Calculated properties

* trigonal WZrTa2C2 [P3m1, #156], using the Ta2NbWC2 cell parameters: r2SCAN (remark: doubtful) bulk resistivity at room temperature 36.0 μΩ cm
* rhombohedral PtNb3Hf2 [R-3m, #166]: r2SCAN enthalpy of formation -0.38 eV/atom
* hexagonal InMn [P6/mmm, #191], -1% uniaxial strain parallel to [11-20]: r2SCAN density of states N(E) averaged over approximately E_F ± 0.2 eV 0.492 states/eV per atom, spin polarization ratio near the Fermi energy -45.56 %, largest on-site spin moment 3.886 Bohr magnetons, ΔE vs. the undeformed cell 0.894 meV/atom, axial stress under uniaxial loading (tensile positive) -1.241 GPa
* monoclinic Au4Ca2Ba2AsP3 [Cm, #8]: r2SCAN calculated energy band gap 0.00 eV
* trigonal In4NAs3 [P3m1, #156]: HISS calculated energy band gap 0.00 eV
* hexagonal GaFe3Si2 [P6/mmm, #191]: PBEsol elastic tensor component C33 324.3 GPa, elastic tensor component C44 92.96 GPa, highest Γ-point phonon frequency of the simulation cell 478.5 cm⁻¹, largest on-site spin moment 1.501 Bohr magnetons, ν_H 0.255, longitudinal sound speed in the polycrystalline material 7.144 km/s
* triclinic ZnK3F6 [P-1, #2], (001)-plane biaxial strain: +1.5%: PET-MAD-S 1.6 (machine-learned potential) softest optical mode frequency at q = 0 (negative if unstable) 43.06 cm⁻¹
* rhombohedral Zn2Mg3S3Se2 [R3m, #160]: r2SCAN hole effective mass (harmonic mean over directions) 0.479 m_0
* orthorhombic Pb2SrBaSb2O [Imm2, #44]: r2SCAN enthalpy of formation -1.13 eV/atom
* SrTaO3 [Imma]: AM05 mean atomic volume 13.0 Å3/atom
* rhombohedral Hf3S [R-3c, #167], using the Ti3S cell parameters: PET-OMat-S (machine-learned potential) softest optical mode frequency at q = 0 (negative if unstable) 68.04 cm⁻¹
* hexagonal GeTe [P63/mmc, #194]: PBEsol bulk modulus 52 GPa; vs observed: GeTe (R3m): bulk modulus 36.7 GPa (resonant ultrasound spectroscopy at room temperature)
* rhombohedral Sn4S7Te [R3m, #160]: PBEsol (remark: doubtful: the gap is so narrow that the bands may be inverted) average electron effective mass 0.39 m_0
* monoclinic Zr3Y3SbAs5 [Cm, #8]: r2SCAN mean atomic volume 23.0 Å3/atom
* CaRu2P2 [I4/mmm], on the lattice of YbRu2P2: BEEF-vdW calculated energy band gap 0.00 eV
* rhombohedral SnAg5 [R32, #155], (10-10)-plane biaxial strain: +1.2%: vdW-DF-cx mean atomic volume 18.3 Å3/atom